NbV3Te8 in P-6m2; r²SCAN+rVV10; average volume per atom 26.3 Å³/atom
monoclinic Ta₂CrS₆ in #12; r²SCAN+rVV10; average volume per atom 19.9 Å³/atom
BaMg11 in I41/amd; r2SCAN; average volume per atom 26.0 Å³/atom
monazite-type calcium sulphate; r2SCAN; average volume per atom 11.9 Å³/atom [measured: CaSO4 (Cmcm): volume = 12.71 Å³/atom (diffraction)]
monoclinic HfCu₂Sr₂Se₅ in #12; r²SCAN+rVV10; average volume per atom 22.9 Å³/atom
Cs2In7Sb in P4mm; r²SCAN+rVV10; average volume per atom 32.3 Å³/atom
RuSb in Pnma; r²SCAN+rVV10; average volume per atom 18.3 Å³/atom [measured: volume = 18.15 Å³/atom (diffraction)]
triclinic NaCa₂Ge₃O₉H in #2; r2SCAN; average volume per atom 13.0 Å³/atom